Simulation summary

[PBE0@PBE] Zr3N2O3 [Cmcm], +1% uniaxial strain along [001]: theoretical smallest direct gap = 5.183 eV
[HSE] beta-germanium nitride: theoretical smallest direct gap = 3.237 eV
[rSCAN] wurtzite copper(I) iodide: theoretical smallest direct gap = 1.639 eV; vs expt.: CuI (F-43m): band gap 3.1 eV (approximate value)
[LDA] HgZnTe2 [P3m1], on the lattice of CdZnTe2: theoretical smallest direct gap = 0.148 eV
[GGA-PBE] NaAgTe [Pnma], at 8 GPa: theoretical smallest direct gap = 0.653 eV
[r²SCAN] Bi₂S₃ (bismuth sulfide) [R3̄, No. 148]: theoretical smallest direct gap = 1.347 eV; vs expt.: Bi2S3 (Pnma): smallest direct gap 1.7 eV (electrodeposited film)
[HSE06@PBE] SnWO5 [Pm], +3% shear strain between [001] and [010] (remark: doubtful: the cells may differ in a second way, such as a distortion that only some of them made, so their differences needn't come from the stated change): theoretical smallest direct gap = 3.003 eV
[optB88-vdW] YPbAsI₂ [P6̄m2, No. 187]: theoretical smallest direct gap = 0.707 eV
[HSE06@PBE] MgZnSn2O6 [Pm], +0.5% uniaxial strain along [010]: theoretical smallest direct gap = 2.091 eV
[HSE06@PBE] In₂SeS [Pmn2₁, No. 31], +1.6% equibiaxial strain in (001): theoretical smallest direct gap = 2.138 eV
[HSE06@PBE] CaMgAsI [Pmm2, No. 25]: theoretical smallest direct gap = 2.042 eV
[GGA-PBE] Ga₆NP₅ [C222, No. 21], +1.2% equibiaxial strain in (001): theoretical smallest direct gap = 0.688 eV
[GW (G₀W₀@PBE)] GeSi7 [P-43m]: theoretical smallest direct gap = 0.904 eV
[LDA] Sc₂InGaS₆ [Cm, No. 8]: theoretical smallest direct gap = 1.553 eV
[BLYP] TiSiO4 [P-3m1]: theoretical smallest direct gap = 3.264 eV
[HSE06@PBE] Sr₂Ca₂As₂O [Imm2, No. 44], same cell size and shape as Sr₂Ca₂Sb₂O: theoretical smallest direct gap = 1.850 eV
[r²SCAN] Mg2ZnO3 [P-3m1], -0.8% biaxial strain in the (0001) plane: theoretical smallest direct gap = 4.043 eV
[r2SCAN+D3(BJ)] LiCuCl₂ [R3̄m, No. 166]: theoretical smallest direct gap = 2.846 eV
[r²SCAN] alpha-alane (aluminum hydride), P = 1.5 GPa: theoretical smallest direct gap = 3.440 eV; vs expt.: AlH3 (R-3c) at ambient pressure: optical gap 3.72 eV (powder, UV-vis diffuse reflectance absorption edge)
[HSE] Cd₄SSeTe₂ [P3m1, No. 156], uniaxial strain ∥ [0001]: +2%, transverse dimensions constant: theoretical smallest direct gap = 0.612 eV
[PBE0@PBE] HfGeSi₄N₈ [R3m, No. 160], (101̄0) biaxial strain, ε∥ = -3%, ε⊥ = 0: theoretical smallest direct gap = 3.492 eV
[HSE06@PBE] HfPtS₂Se₂ [P2/m, No. 10]: theoretical smallest direct gap = 1.381 eV
[TASK] Ga₃P₂Sb [I4̄m2, No. 119]: theoretical smallest direct gap = 1.326 eV; vs expt.: Ga3P2Sb (alloy, F-43m): band gap 1.7 eV (film, spectroscopic ellipsometry)
[GW (G₀W₀@PBE)] GaN (gallium nitride), uniaxial strain ε = +2% along [0001]: theoretical smallest direct gap = 2.905 eV; vs expt.: unstrained GaN (hexagonal, P63mc): band gap 3.44 eV (298 K)
[HSE06@PBE] Pb2Ge3C5 [C2]: theoretical smallest direct gap = 1.719 eV
[GW (G₀W₀@PBE)] rocksalt lead telluride: theoretical smallest direct gap = 1.138 eV; vs expt.: smallest direct gap 0.32 eV (rocksalt, 300 K, direct)
[HSE] SnO₂ (tin dioxide) [P4₂/nmc, No. 137], same cell size and shape as ZrO₂: theoretical smallest direct gap = 2.655 eV; vs expt.: unstrained SnO2 (P42/mnm): band gap 3.5 eV (approximate)
[GGA-PBE] PbSrHf₂O₆ [Pmm2, No. 25]: theoretical smallest direct gap = 3.367 eV
[revPBE+D3(BJ)] In₃GaSe₄ [Pm, No. 6], uniaxial strain ∥ [100]: -3.6%, transverse dimensions constant: theoretical smallest direct gap = 0.662 eV
[HSE06@PBE] Si₄Ge₂As₃P₃, 2D sheet: theoretical smallest direct gap = 2.461 eV
[r2SCAN+rVV10] MgZnO₂ [P4mm, No. 99]: theoretical smallest direct gap = 2.013 eV; vs expt.: MgZnO2 (alloy, P63mc): band gap 4.5 eV (film)
[HSE] Sn₂Si₃C₅ [P3m1, No. 156]: theoretical smallest direct gap = 2.876 eV